Computed values

B20 CoGe (P213) was studied in RPBE, where its volume equals 12.8 Å3/atom.
Ba₅P₄ (No. 62) (-0.8% uniaxial strain along [001]) was studied in CHGNet 0.3.0+D3(BJ) (machine-learned potential) (remark: doubtful), where its volume equals 31.7 Å3/atom. In the lab, unstrained Ba5P4 (Pnma) shows a volume of 32.10 Å³/atom (diffraction).
Within Stillinger-Weber (force field), ZnCd₂SeTe₂ (No. 156) is found to have a volume of 30.0 Å3/atom.
Within r²SCAN, cubic cadmium(II) fluoride is found to have a volume of 13.0 Å3/atom. When CdF2 (Fm-3m) is measured, the volume is 13.03 Å³/atom (diffraction).